Simulation summary

compound & space group & case & expt. & method & remark & volume [Å³/atom] \\
\hline
Ga4Fe4N & I4/mmm & - & - & PBEsol & - & 11.8 \\
monoclinic W2MoS4Te2 & Cm & +2% [010] uniaxial strain & - & rev-vdW-DF2 & - & 20.6 \\
triclinic AlAsSSe3 & P1 & +1.6% [010] uniaxial strain & - & HSE06 & - & 27.9 \\
Sn & P43212 & - & Sn (I41/amd): volume 27.06 Å³/atom (298 K, diffraction) & vdW-DF-cx & - & 30.8 \\
rhombohedral InGaZnO4 (IGZO) & R3m & biaxial ε∥ = +1.5%, (10-10) plane & - & PET-MAD-S 1.6 (machine-learned potential) & - & 11.8 \\
cubic ZnFe3S4 & P-43m & - & - & PBEsol & not the ground state; doubtful & 14.8 \\
trigonal LiNiO6I & P312 & - & - & r²SCAN & - & 10.8 \\
GdCoPb5 & P4/mmm & -1% biaxial strain in the (001) plane & - & r²SCAN & - & 26.3 \\
Pt2MoS4Se2 & P-6m2 & - & - & rev-vdW-DF2 & - & 20.0 \\
rhombohedral ScInO3 & R-3 & - & - & MACE-MPA-0 (machine-learned potential) & - & 13.5 \\
tetragonal Mn3Fe3PtNi & P4mm & - & - & N12 & doubtful & 11.1 \\
triclinic C6H14N4O4S2 & P-1 & under 2 GPa pressure & C6H14N4O4S2 (P-1) at ambient pressure: volume 10.85 Å³/atom (300 K, diffraction) & HSE06+D3 & - & 9.0 \\
cubic NbCu2 & Fd-3m & - & - & HSE06 & - & 13.9 \\
Al2SiO5 & Cmcm & - & Al2SiO5 (P-1): volume 9.17 Å³/atom (298 K, diffraction) & SCAN+rVV10 & - & 9.1 \\
rhombohedral Pb3Hg2S4Se & R3m & - & - & PBEsol & - & 23.9 \\
rhombohedral KLaSe2 & R-3m & - & - & PBEsol & - & 31.4 \\
tetragonal CuPtPd4Au2 & I4/mmm & - & - & r2SCAN+rVV10 & - & 15.0 \\
tetragonal Au4Pb & I4/mmm & - & - & PBEsol & - & 23.4 \\
Ga4SnSb2Te & Cm & - & - & PBEsol & - & 29.2 \\
monoclinic BaSiN2O8 & C2/m & - & - & HSE06 & - & 10.7 \\
Cr5Co & Cmmm & - & - & PBEsol & not the ground state & 11.1 \\
rhombohedral CO2 (carbon dioxide) & R-3c & - & CO2 (Pa-3): volume 14.82 Å³/atom (150 K, diffraction) & rev-vdW-DF2 & - & 14.2 \\
tetragonal CrMnPt4Al2 & P4mm & - & - & PET-OMat-S (machine-learned potential) & - & 14.7 \\
CdZnSe2 & P3m1 & -2.4% biaxial strain in the (0001) plane & - & PBEsol & - & 24.5 \\